First-principles data

[HSE06] FNa₃S (space group Im3̄, cubic): calculated band gap = 3.72 eV
[r²SCAN] SrBAsO5 (space group P31): density = 4.21 g/cm³, energy above competing phases = -13 meV/atom, cohesive energy = 5.53 eV/atom
[HSE06] AsBeGeP (space group Cc, monoclinic): calculated band gap = 1.39 eV
[the study of a defect in HSE06 (with r2SCAN+rVV10's lattice and size correction)] AgGaMg₂Te₅Zn (space group C222₁, orthorhombic), gallium-site hafnium (Hf(Ga)): Hf's donor level below the conduction-band bottom, by HSE06 = 0.50 eV, defect's deepest level by HSE06, from the nearer band edge = 0.50 eV
[PBEsol] AlAu₂Hf (space group Fm3̄m, cubic): shear modulus = 23 GPa, Young's modulus = 66 GPa
[r²SCAN] Al₂MgMo₃O₁₁Pb (space group P6₃mc, hexagonal), (112̄2) slab (remark: may be polar): surface energy = 1.79 J/m²
[r2SCAN+U] Cu₂O (space group C2/m, monoclinic): magnetic moment = 0.00 μB per atom
[r2SCAN+rVV10] CsInSb (space group C2/m): volume = 40.7 Å³ per atom
[HSE06] AgF₇Hf (space group P2₁, monoclinic): calculated band gap = 2.39 eV
[r²SCAN] CuSbSc (space group R3m, rhombohedral): density = 6.39 g/cm³, cohesive energy = 4.20 eV/atom, states at Fermi level = 0.132 per eV per atom
[HSE06] Zn4SeS3 (space group P3m1): calculated band gap = 2.84 eV
[HSE06 with spin-orbit coupling where it matters, averaged at 300 K, over all directions] S₃SbTl₃ (space group R3m, rhombohedral): mean hole mass in HSE06 = 0.59 mₑ; vs expt.: hole mass = 0.196 m_e (light holes, 10 K, from exciton line shapes in wavelength-modulated reflection)
[HSE06] Mg₂O₇V₂ (space group C2/m, monoclinic): calculated least direct gap = 4.18 eV
[r2SCAN+U] ordered Hf₀.₂₅Ti₀.₇₅O₂ (space group P4̄m2, tetragonal): magnetic moment = 0.00 μB per atom
[HSE06] ordered HfTe₀.₅S₁.₅ (space group R3̄m, rhombohedral): calculated least direct gap = 0.46 eV, calculated band gap with spin-orbit coupling = 0.26 eV
[r²SCAN] Hf₂Os₁₀Sc₅Ta₃ (space group R3̄m, rhombohedral): magnetic moment = 0.00 μB per atom